Calculated properties

Compound & Space group & System & Functional & Remark & Calculated minimum direct band gap [eV] & observed \\
\hline
GaBNP & P3m1 & +3.6% isotropic strain within the (0001) plane & HSE06@PBE & - & 1.087 & - \\
LiZnN & F-43m & pressure: 15 GPa & HSE03 & - & 2.279 & LiZnN (F-43m) at ambient pressure: band gap 1.91 eV (at an unstated temperature) \\
BN & P-6m2 & -1.5% isotropic strain within the (0001) plane & GW (G0W0 from PBE) & - & 6.273 & BN (hexagonal layered, P63/mmc): smallest direct gap 6.36 eV (film, 300 K, photocurrent excitation spectroscopy) \\
cristobalite-like BPO4 & - & +1.5% isotropic strain within the (001) plane & optB86b-vdW & - & 7.590 & - \\
CdBeSSe & P3m1 & - & HSE06@PBE & - & 2.872 & - \\
B2NP & Amm2 & - & LDA & doubtful: the gap is so narrow that the bands may be crossed or inverted & 1.136 & - \\
CaCN2 & R-3m & pressure: 5 GPa & GLLB-SC & - & 7.061 & - \\
tetragonal SiS2 & - & -3% isotropic strain within the (001) plane & GW (G0W0 from PBE) & - & 4.155 & - \\
Ca3NSb & Pm-3m & -2% isotropic strain within the (111) plane & PBE0@PBE & - & 1.887 & - \\
stishovite (SiO2) & P42/mnm & - & GW (G0W0 from PBE) & - & 8.371 & optical gap 8.75 eV (single crystal, 290 K, optical absorption threshold) \\
cubic ZnS & - & -2% isotropic strain within the (001) plane & PBE & - & 2.034 & unstrained ZnS (zincblende, F-43m): band gap 3.8 eV (direct) \\
AlBP2 & R3m & -1.5% (11-20) biaxial strain, out-of-plane dimension fixed & RPBE & - & 1.500 & - \\
Ru4GeSi3 & R3 & in the unit cell of Co4GeSi3 & PBEsol & doubtful: the gap is so narrow that the bands may be crossed or inverted & 0.227 & - \\
MgCd2Se3 & I-4m2 & - & HSE06@PBE & - & 2.024 & - \\
rock salt PbSe & - & ε_[001] = +3.6%, uniaxial & HSE06 & - & 0.792 & unstrained PbSe (rocksalt, Fm-3m): smallest direct gap 0.29 eV (300 K, direct) \\
RbICl2 & R-3m & in the unit cell of CsICl2 & PBEsol0 & - & 4.155 & - \\